Computed values

At the DFT (PBE) level, Fe₂CoPt in Amm2, #38 (uniaxial strain ∥ [001]: +3%) shows a calculated E_gap of 0.00 eV.

According to HSE06@PBE, MgCdZnO₃ in P3m1, #156 has a calculated E_gap of 1.64 eV.

According to DFT (PBEsol), an atomically thin sheet of Ge₄NH₄I (remark: doubtful) has a conduction band minimum below the vacuum level of 3.37 eV.

At the RPBE level, TiSiC₂ in R3m, #160 (remark: doubtful: it includes the strain energy of another functional's geometry) shows an enthalpy of formation of -0.13 eV atom⁻¹.

At the SevenNet-0 (machine-learned potential) level, SnGeSi₁₀ in Cm, #8 shows a Debye temperature Θ_D from the average sound velocity of 423.6 K.

At the DFT-LDA level, MnFePt2Ni4 in Pmmm shows a volume per atom of 11.7 A^3/atom.

At the DFT-LDA level, SnGe₃O₈ in C2/m, #12 shows an enthalpy of formation of -2.06 eV atom⁻¹.

According to WC, Cu₂PbO₂ in C2/c, #15 has a calculated minimum direct band gap of 0.693 eV. In experiments on Cu2PbO2 (C2/c), the band gap is 1.7 eV (powder, optical measurement).

At the revPBE+D3 level, MgZnO₂ in R3m, #160 ((0001)-plane biaxial strain: -2.4%) shows a volume per atom of 12.0 A^3/atom.

At the DFT (PBE) level, CoCuAl₂ in Fm3̄m, #225 shows an enthalpy of formation of -0.37 eV atom⁻¹.

According to DFT (PBEsol), Fe₃Pt₂Pd₃ in P4̄m2, #115 has a net magnetic moment μ of 1.34 μ_B/atom.

According to SevenNet-0 (machine-learned potential), InAlTe3 in P63/mmc has a G_VRH of 4.46 GPa, a modulus of elasticity (Hill average) of 12.92 GPa, an elastic constant C11 of 46.47 GPa, an elastic constant C12 of 45.11 GPa, an elastic constant C13 of 30.10 GPa and an elastic constant C33 of 69.31 GPa.